hexagonal RuAl (ruthenium monoaluminide) (No. 187) (keeping the CoAl lattice) was studied in GGA-PBEsol (remark: without LO-TO splitting), where its highest-frequency Γ mode without LO–TO splitting equals 504 cm^-1.
rhombohedral CdHgSTe (No. 160) (P = 1 GPa) was studied in Stillinger-Weber (force field) (remark: without LO-TO splitting), where its highest-frequency Γ mode without LO–TO splitting equals 335 cm^-1.
Ge5SnN8 (I-4) was studied in GGA-PBEsol (remark: without LO-TO splitting), where its highest-frequency Γ mode without LO–TO splitting equals 838 cm^-1.
Within GGA-PBE, monoclinic H2NaO2Rb (No. 6) (+3% biaxial strain in (001), no Poisson relaxation) (remark: without LO-TO splitting) is found to have a highest-frequency Γ mode without LO–TO splitting of 3733 cm^-1.
Measurements on unstrained HgCl (I4/mmm) find a highest zone-centre phonon of 270 cm⁻¹ (A1g symmetric Hg-Cl stretch, Raman). calomel (dimercury dichloride) (keeping the HgBr lattice) was studied in rev-vdW-DF2 (remark: without LO-TO splitting), where its highest-frequency Γ mode without LO–TO splitting equals 250 cm^-1.
orthorhombic GeO4Ti (No. 65) (keeping the GeSiO4 lattice) was studied in GGA-PBEsol (remark: without LO-TO splitting), where its highest-frequency Γ mode without LO–TO splitting equals 988 cm^-1.
In the lab, ZnO (P63mc) shows a highest zone-centre phonon of 552 cm⁻¹ (the silent B1 mode, at 10 K, by inelastic neutron scattering, on a single crystal). rock-salt zinc monoxide (+1% isotropic strain within the (001) plane) was studied in rigid-ion Morse (force field) (remark: without LO-TO splitting), where its highest-frequency Γ mode without LO–TO splitting equals 362 cm^-1.
Within PET-MAD-S 1.6 (machine-learned potential), trigonal CaGeMoO6 (No. 149) (remark: without LO-TO splitting) is found to have a highest-frequency Γ mode without LO–TO splitting of 759 cm^-1.
In experiments on BeTe (F-43m), the highest zone-centre phonon is 461 cm⁻¹ (film, Raman scattering). Within PET-OMAD-S+D3(BJ) (machine-learned potential), wurtzite beryllium telluride (remark: without LO-TO splitting) is found to have a highest-frequency Γ mode without LO–TO splitting of 531 cm^-1.
Within GFN1-xTB (tight binding), WMoS4 (P-6m2) (+0.5% uniaxial strain along [0001]) (remark: doubtful: it relaxed to a cell whose proportions differ from the given one's by over 8%; without LO-TO splitting) is found to have a highest-frequency Γ mode without LO–TO splitting of 445 cm^-1.
cubic NaTaO3 (Pm-3m) was studied in SevenNet-0+D3(BJ) (machine-learned potential) (remark: without LO-TO splitting), where its highest-frequency Γ mode without LO–TO splitting equals 576 cm^-1.
Within PET-MAD-S 1.6 (machine-learned potential), monoclinic AsBInSb (No. 6) (remark: without LO-TO splitting) is found to have a highest-frequency Γ mode without LO–TO splitting of 542 cm^-1.
Within SevenNet-0 (machine-learned potential), tetragonal Ge2HfO8Zr (No. 82) (remark: without LO-TO splitting) is found to have a highest-frequency Γ mode without LO–TO splitting of 725 cm^-1.
Within GGA-PBEsol, tetragonal CGeSi2 (No. 122) (remark: without LO-TO splitting) is found to have a highest-frequency Γ mode without LO–TO splitting of 701 cm^-1.
Within r²SCAN, tetragonal InPS4 (No. 82) (remark: without LO-TO splitting) is found to have a highest-frequency Γ mode without LO–TO splitting of 547 cm^-1.
tetragonal GaInN2 (No. 115) was studied in LDA (remark: without LO-TO splitting), where its highest-frequency Γ mode without LO–TO splitting equals 630 cm^-1.
In experiments on unstrained ZnS (F-43m), the highest zone-centre phonon is 276.9 cm⁻¹ (inelastic neutron scattering at room temperature). cubic zinc(II) sulfide (-1.6% uniaxial strain parallel to [110]) was studied in GGA-PBE (remark: without LO-TO splitting), where its highest-frequency Γ mode without LO–TO splitting equals 266 cm^-1.
Within SevenNet-l3i5 (machine-learned potential), NiCuAl3 (P-3m1) (remark: without LO-TO splitting) is found to have a highest-frequency Γ mode without LO–TO splitting of 378 cm^-1.
ScBAlN3 (P3m1) was studied in GGA-PBEsol (remark: without LO-TO splitting), where its highest-frequency Γ mode without LO–TO splitting equals 813 cm^-1.
Experiment gives AgI (P63mc) a highest zone-centre phonon of 112 cm⁻¹ (nanostructure, Raman scattering). beta-silver monoiodide (No. 186) was studied in GGA-PBE (remark: without LO-TO splitting), where its highest-frequency Γ mode without LO–TO splitting equals 118 cm^-1.
ScYN2 (P3m1) was studied in MACE-MPA-0 (machine-learned potential) (remark: doubtful; without LO-TO splitting), where its highest-frequency Γ mode without LO–TO splitting equals 507 cm^-1.
Within SevenNet-l3i5 (machine-learned potential), Zn3PbSn2P6 (P-4m2) (remark: without LO-TO splitting) is found to have a highest-frequency Γ mode without LO–TO splitting of 316 cm^-1.
orthorhombic TiSiO4 (titanium orthosilicate) (No. 65) (-2.25% biaxial strain in (010), no Poisson relaxation) was studied in GGA-PBEsol (remark: without LO-TO splitting), where its highest-frequency Γ mode without LO–TO splitting equals 901 cm^-1.
Within GGA-PBEsol, rhombohedral La4O9Y2 (No. 146) (+0.5% isotropic strain within the (0001) plane) (remark: without LO-TO splitting) is found to have a highest-frequency Γ mode without LO–TO splitting of 537 cm^-1.
Within r²SCAN, tetragonal Li3PS4 (lithium tetrathiophosphate) (No. 121) (remark: without LO-TO splitting) is found to have a highest-frequency Γ mode without LO–TO splitting of 535 cm^-1.
Within GGA-PBEsol, L10 CoPt (remark: without LO-TO splitting) is found to have a highest-frequency Γ mode without LO–TO splitting of 224 cm^-1.
In the lab, C (P63/mmc) shows a highest zone-centre phonon of 1588 cm⁻¹ (hexagonal graphite, infrared spectroscopy). Within GFN1-xTB (tight binding), hexagonal graphite (carbon) (remark: doubtful: differences from other cells or methods may come from unequal k-meshes, smearings or other settings; without LO-TO splitting) is found to have a highest-frequency Γ mode without LO–TO splitting of 1423 cm^-1.
Within PET-OMat-S (machine-learned potential), trigonal Mn2Pd (No. 164) (remark: not the ground state; without LO-TO splitting) is found to have a highest-frequency Γ mode without LO–TO splitting of 249 cm^-1.
Within MACE-MPA-0 (machine-learned potential), orthorhombic Ag3Al8Cu (No. 21) (remark: without LO-TO splitting) is found to have a highest-frequency Γ mode without LO–TO splitting of 277 cm^-1.
Within GGA-PBE, cubic C7Si (No. 215) (-1% isotropic strain within the (001) plane) (remark: without LO-TO splitting) is found to have a highest-frequency Γ mode without LO–TO splitting of 1227 cm^-1.
tetragonal HfO7Sr3Ti (No. 107) was studied in SevenNet-l3i5+D3(BJ) (machine-learned potential) (remark: without LO-TO splitting), where its highest-frequency Γ mode without LO–TO splitting equals 688 cm^-1.
Within MACE-MPA-0 (machine-learned potential), monoclinic AsO8TaY2 (No. 8) (remark: without LO-TO splitting) is found to have a highest-frequency Γ mode without LO–TO splitting of 796 cm^-1.